Simulation summary

PBEsol run on AgIn5Se8 [P-42m] finished: theoretical largest gap near EF = 0.216 eV, theoretical occupied-unoccupied gap = 0.216 eV; vs expt.: band gap = 1.1 eV (polycrystal, UV-vis absorption edge)
PBE run on LiZrNbCu(010) slab [Pmm2], 10.9 Å thick layer finished: average DOS within approximately ±0.2 eV of the Fermi level = 0.930 states/eV per atom
LDA run on V3Si4As2(001) slab [C222], 12.9 Å thick layer finished: work function = 4.7 eV
HSE06 run on CaTa2O6(100) slab [P4_2/mnm], 9.8 Å thick layer finished: theoretical E_gap = 4.4 eV; vs expt.: bulk CaTa2O6 (phase not stated): band gap = 4.0 eV
r2SCAN run on hexagonal ZnS(11-20) slab, 3.8 Å thick layer finished: E_vac − E_VBM = 6.6 eV; vs expt.: ZnS (phase not stated): ionisation energy = 7.5 eV
PET-OMat-S (machine-learned potential) run on corundum-type V2O3(0001) slab, 9.6 Å thick layer finished: γ_surf = 1.3 J/m^2
PBE0@PBE run on Cd5HgS6 [Cm] finished: theoretical smallest direct gap = 2.419 eV
PBEsol run on beta-NaFeO2-type MgSiN2(100) slab, 5.3 Å thick layer finished: E_vac − E_VBM = 4.9 eV
PBEsol run on Rh3AgCu4 [P3m1], Mn substitutional on Cu (next to 6 Cu and 6 Rh), x_Mn = 25% finished: average DOS within approximately ±0.4 eV of the Fermi level = 0.843 states/eV per atom, total spin moment ms of the cell = 0.000 Bohr magnetons
PBEsol run on Ti2CuAl(110) slab [Pmmm], 6.9 Å thick layer finished: γ_surf = 1.9 J/m^2
r2SCAN run on In2AsSb [P-4m2], neutral As vacancy defect, 32-atom supercell, elemental reference states finished: defect formation energy = 3.0 eV
LDA run on MnP-type PdSi [Pnma] finished: formation energy per atom = -0.6 eV atom⁻¹; vs expt.: formation enthalpy = -0.299 eV/atom (298 K)
PBEsol run on Li3Cd [Fm-3m] finished: average DOS within approximately ±0.2 eV of the Fermi level = 0.441 states/eV per atom, Fermi velocity averaged over the Fermi surface = 7.873 10⁵ m/s
PBEsol run on Ba4Cl5F3 [Pm] (remark: doubtful: the cell and its end members may not have kept one structure) finished: mixing energy relative to BaF2 and BaCl2 in the Pnma structure = 19.23 meV atom⁻¹
PBE run on Y3Sc2InN6, (010) film, approximately 7 Å in thickness, {110}-oriented in the parent tetragonal frame, lanthanum in place of the outermost yttrium finished: E_vac − E_VBM = 2.0 eV
PBE run on L12 PtAu3 finished: ρ = 18.84 g/cm³, avg. NN distance rNN = 2.904 angstrom, unit-cell parameter a = 4.107 angstrom, mean interatomic distance between gold and its 12 nearest neighbouring atoms = 2.904 angstrom, mean interatomic distance between platinum and its 12 nearest neighbouring atoms = 2.904 angstrom
r2SCAN+SOC run on VMoB4 [Pmmm], Ti substituting for V, 1 in 4 finished: average DOS within approximately ±0.4 eV of the Fermi level = 0.406 states/eV per atom
r2SCAN run on Nb2Cr2CN [P4mm], (110) surface, 4.3 Å film finished: avg. NN distance rNN = 2.055 angstrom, distance between the top and bottom atomic planes of the slab = 2.528 angstrom, shortest nearest-neighbor distance = 1.997 angstrom
LDA run on Fe3Ni3Se8 [P-1], Co substitutional on Ni (7-fold site), 1-in-6 replacement finished: average DOS within approximately ±0.4 eV of the Fermi level = 0.840 states/eV per atom, spin polarization near the Fermi level = -11.31 %, largest on-site spin moment = 0.754 Bohr magnetons
PBE+D3(BJ) run on TiSnS4 [P-3m1], neutral S vacancy defect (next to 3 Ti), (0001)-oriented, in-plane biaxial strain of -1.2%, supercell size 24 atoms (remark: doubtful: the moment doesn't fit the electron count, so bands are partly filled on this k-mesh) finished: total spin moment ms of the cell = 1.877 Bohr magnetons, largest on-site spin moment = 0.472 Bohr magnetons
r2SCAN+D3(BJ) run on Nb2WMoSe8 [Pmm2], neutral Se vacancy defect (next to 2 Mo and 1 Nb), simulation box of 24 atoms (remark: doubtful: the cells may differ in a second way, such as a distortion that only some of them made, so their differences needn't come from the stated change) finished: maximum host-atom displacement = 0.179 angstrom
PBE run on In2AlGaO6 [R3] finished: V/N = 11 Å³ per atom
HSE06 run on AgCu3O2 [R-3m] finished: theoretical E_gap = 1.9 eV
PBE run on chalcopyrite CuGaS2(110) slab, 5.6 Å thick layer finished: theoretical smallest direct gap = 1.365 eV; vs expt.: bulk CuGaS2 (chalcopyrite, I-42d): band gap = 2.5 eV (298 K, direct)